DFT results

W2N (P4_2/mnm, no. 136) (on the lattice of Ti2N) was studied in r²SCAN, where its density of states within about 0.2 eV of the Fermi energy equals 0.474 states/eV per atom. KHg2Cl5 (Immm, no. 71) was studied in HSE06, where its computed direct band gap equals 2.468 eV. Within vdW-DF3-opt2, WC-type TaN is found to have an average volume per atom of 10.8 Å^3/atom. When it is measured, the volume is 10.78 Å³/atom (diffraction). Within PBEsol, TiAu2Ag6 (P-1, no. 2) (on the lattice of MnAu2Ag6) is found to have a mean NN distance of 2.806 Å and a ⟨d_NN⟩ (Ti site, 12-fold coordination) of 2.838 Å. Within WC, Ba2PbTiO6 (Fm-3m, no. 225) (+3% biaxial strain in the (001) plane) is found to have a hole effective mass (harmonic mean over directions) of 1.183 m₀, a strain energy per atom of 21.12 meV per atom and a mean in-plane stress (negative in compression) of 7.658 GPa. Within r²SCAN, SrRhAs (P213) is found to have a cell parameter a of 6.530 Å, a crystal density of 6.332 g/cm^3 and a mean NN distance of 2.660 Å. Within r2SCAN+SOC, Ni7PtSn8 (P-3m1, no. 164) (-1.5% uniaxial strain along [1-100]) is found to have a density of states within about 0.4 eV of the Fermi energy of 0.439 states/eV per atom. LiYbSe2 (R-3m, no. 166) was studied in BEEF-vdW, where its conduction-band effective mass equals 0.44 m₀. Ca3Ag3BiP2 (P-6, no. 174) was studied in LDA, where its arithmetic mean of the Voigt and Reuss shear moduli equals 40.66 GPa, its E_VRH equals 103.2 GPa, its elastic stiffness coefficient c11 equals 127.5 GPa, its elastic stiffness coefficient c12 equals 48.33 GPa, its elastic stiffness coefficient c13 equals 47.79 GPa and its elastic stiffness coefficient c33 equals 125.2 GPa. Within PBEsol, double perovskite Ca3WO6 (+2.4% uniaxial strain along [100], other dimensions held) is found to have an optical transition energy (median) of 7.427 eV, a strain energy per atom of 4.356 meV per atom and a σ (uniaxial, tension positive) of 4.944 GPa. Within PBEsol, In2Ga3Al2P7 (R3m, no. 160) (-1.5% uniaxial strain along [1-100]) is found to have a hole effective mass (harmonic mean over directions) of 0.283 m₀, a strain energy per atom of 1.797 meV per atom and a σ (uniaxial, tension positive) of -1.714 GPa. Within LDA, W2Ir3Zn (P4/mmm, no. 123) is found to have an E_f of -0.31 eV/atom. Zn6STe5 (P3m1, no. 156) was studied in r²SCAN, where its cell parameter a equals 4.237 Å, its c equals 20.87 Å, its crystal density equals 5.437 g/cm^3 and its mean NN distance equals 2.565 Å. Within EAM (force field), Co6PdPt3Ni4 (P1, no. 1) is found to have a frequency of the lowest Γ-point optical mode (negative values denote imaginary frequencies) of 67.08 cm-1. Within r²SCAN, Ge5CdSe4Te2 (Pmm2) is found to have a spectral reflectance at 589 nm of 55.59 %, a refractive index n (λ = 589 nm) of 3.912, an extinction coefficient at 589 nm of 3.333, a refractive index n (λ = 193 nm) of 0.951 and an extinction coefficient at 193 nm of 2.110. hexagonal Pd2Si (+2% biaxial strain in the (10-10) plane) was studied in PET-OMAD-S (machine-learned potential), where its average volume per atom equals 14.1 Å^3/atom. Experimentally, unstrained Pd2Si (P-62m) has a volume of 13.94 Å³/atom (diffraction). Co2NiIn2 (R3m) was studied in PBEsol, where its average volume per atom equals 14.2 Å^3/atom. Within PBEsol, SrFe2Se6 (P-31m, no. 162) (remark: doubtful: the cell's symmetry or starting geometry may have kept it from a lower structure) is found to have an average volume per atom of 22.5 Å^3/atom. CsYO2 (P63/mmc) (at 10 GPa) was studied in r2SCANh, where its computed direct band gap equals 4.447 eV. RuPt4NiAl4 (Amm2, no. 38) was studied in r²SCAN, where its total magnetic moment per atom equals 0.06 μB/atom. Ga2Te3 (P6_1, no. 169) was studied in HSE06, where its crystal density equals 5.381 g/cm^3, its mean NN distance equals 2.601 Å, its cell parameter a equals 7.344 Å, its c equals 20.70 Å and its mean distance between the Te site and its first-shell neighbors equals 2.646 Å. In the lab, Ga2Te3 (cubic, F-43m) shows a density of 5.57 g/cm³ (298 K). C2H4N2O2 (P2_1/c, no. 14) was studied in HSE06+BSE, where its E_b (lowest direct exciton) equals 1.797 eV, its excitation energy of the lowest-lying bright excitonic state equals 4.136 eV and its index of refraction n at a wavelength of 589 nm accounting for electron-hole attraction equals 1.800. Pt2Al (I4/mmm, no. 139) was studied in OFR2, where its average volume per atom equals 14.4 Å^3/atom. Within r2SCAN+D4, BiOF (R-3m) is found to have a conduction-band effective mass of 0.53 m₀. Within PBE+U, CuMn2Co3O8 (R-3m, no. 166) is found to have a largest single-site spin moment (m_max) of 4.450 μB. CuSbSn (R-3m, no. 166) was studied in PET-OMat-S (machine-learned potential) (remark: doubtful: it relaxed to a cell whose proportions differ from the given one's by over 8%), where its frequency of the lowest Γ-point optical mode (negative values denote imaginary frequencies) equals 54.31 cm-1. C7H7NO3S (P-1, no. 2) (at 2 GPa) was studied in r2SCAN+D3(BJ), where its frequency of the lowest Γ-point optical mode (negative values denote imaginary frequencies) equals 57.08 cm-1. NbMnAl (P6_3/mmc, no. 194) (spins alternating (11-20) planes) was studied in MS0, where its total magnetic moment per atom equals 0.00 μB/atom. LaY4 (Cmmm, no. 65) was studied in HSE06, where its average volume per atom equals 34.7 Å^3/atom. Within DD-RSH-CAM, K2NiF4-type Ba2ZrO4 (+4.5% shear strain between [001] and [100]) is found to have a computed direct band gap of 6.029 eV. Ba6SnSiO2 (P4/mmm) was studied in PBEsol, where its frequency of the lowest Γ-point optical mode (negative values denote imaginary frequencies) equals -25.98 cm-1. Within LDA, Hf3SnS5Se3 (P3m1, no. 156) is found to have a computed direct band gap of 0.889 eV.